Calculated properties

Compound, Symmetry, Case, Theory, Remark, ω_max(Γ) [cm-1], experiment
LaThN₂I, "P2₁/m, monoclinic", at 2 GPa, HISS+SOC, without LO-TO splitting, 638, -
InAl₃SbAs₃, "P3m1, trigonal", -, PET-MAD-S 1.6 (machine-learned potential), without LO-TO splitting, 374, -
PbHOBr, "P6₃mc, hexagonal", -, HSEsol+SOC, without LO-TO splitting, 3735, -
MnPt₇, "Fm3̄m, cubic", -, r2SCAN meta-GGA, not the ground state; without LO-TO splitting, 202, -
SrThBr₆, "C2/m, monoclinic", on the lattice of CaThBr6, PET-MAD-S 1.6+D3(BJ) (machine-learned potential), without LO-TO splitting, 204, -
SiS₂ (silicon disulfide), "P6₃22, hexagonal", -, N12, without LO-TO splitting, 641, "SiS2 (bulk chain structure of edge-sharing tetrahedra, Ibam): highest zone-centre phonon = 630 cm⁻¹ (Raman)"
Ba₂AuIn₃, "Cm, monoclinic", at 4 GPa, GGA-PBEsol, without LO-TO splitting, 155, -
monoclinic nickel diphosphide, -, +1.5% biaxial strain in the (010) plane, GGA-PBEsol, without LO-TO splitting, 448, -
Pd8Te, I4/mmm, -1% uniaxial strain along [001], PET-OMat-S (machine-learned potential), without LO-TO splitting, 178, -
ZrRhPdAu, "Pmmm, orthorhombic", -1.6% uniaxial strain along [010], PET-MAD-S 1.6 (machine-learned potential), without LO-TO splitting, 187, -
PtZnIn₂, "P6₃/mmc, hexagonal", -, PET-OMAD-S (machine-learned potential), without LO-TO splitting, 176, -
Na₃Cd₂Cl₇, "I4/mmm, tetragonal", -, GGA-PBEsol, without LO-TO splitting, 279, -
CsSnF₂Br, "Cm, monoclinic", -, GGA-PBEsol, without LO-TO splitting, 388, -
Ta₃ZrW₂, "P4/mmm, tetragonal", "+3% uniaxial strain along [001], other dimensions held", HSE06 hybrid DFT, without LO-TO splitting, 183, -
Ti3Mo2Ge3C8, P3m1, -, GGA-PBEsol, without LO-TO splitting, 709, -
SnPbGe₃Si₃, "Pm, monoclinic", -0.8% biaxial strain in the (001) plane, r2SCAN meta-GGA, without LO-TO splitting, 370, -
SnGeSi₆, "Pm, monoclinic", +1.5% shear strain between [100] and [001], GGA-PBEsol, without LO-TO splitting, 491, -
CuScS₂, "I4̄2d, tetragonal", +3.38% shear strain between [001] and [110], GGA-PBEsol, without LO-TO splitting, 365, -
SnSi₃, "Pmmn, orthorhombic", -2.25% biaxial strain in the (010) plane, r2SCAN meta-GGA, without LO-TO splitting, 508, -
TiRh₂Ga, "P4/mmm, tetragonal", -, GGA-PBEsol, without LO-TO splitting, 271, -
L12-ordered CrPt₃, -, "+2.25% biaxial strain in the (110) plane, other dimensions held", GGA-PBEsol, without LO-TO splitting, 189, -
BaSrCuO₂Se, "I4/mmm, tetragonal", +1.5% biaxial strain in the (001) plane, PET-MAD-S 1.6 (machine-learned potential), without LO-TO splitting, 417, -
BaGe₂O₃, "Imma, orthorhombic", -, SevenNet-l3i5 (machine-learned potential), without LO-TO splitting, 708, -
KLuPo₂, "P6₃/mmc, hexagonal", -, PET-MAD-S 1.6 (machine-learned potential), without LO-TO splitting, 147, -
IrSnTe, P21/c, -4.5% biaxial strain in the (001) plane, PET-OMat-S (machine-learned potential), without LO-TO splitting, 242, -
Sr2Mg3O5, Immm, -0.8% uniaxial strain along [001], HISS, without LO-TO splitting, 645, -
Mg₆PtGa₂, "P6̄2m, hexagonal", -, PET-OMat-S (machine-learned potential), without LO-TO splitting, 282, -
Ti3TeO5, P31m, -, HSE06+D3, without LO-TO splitting, 655, -
Cs3KRb2Au3I3, Cm, -, r2SCAN meta-GGA, without LO-TO splitting, 97, -
CoAg₅, "Cmmm, orthorhombic", -, GGA-PBEsol, not the ground state; without LO-TO splitting, 191, -
PdNiGeSi, Pmn21, -, GGA-PBEsol, without LO-TO splitting, 420, -
Be₂SSe, "P4̄m2, tetragonal", at 4.5 GPa, PET-OMat-S+D3(BJ) (machine-learned potential), without LO-TO splitting, 670, -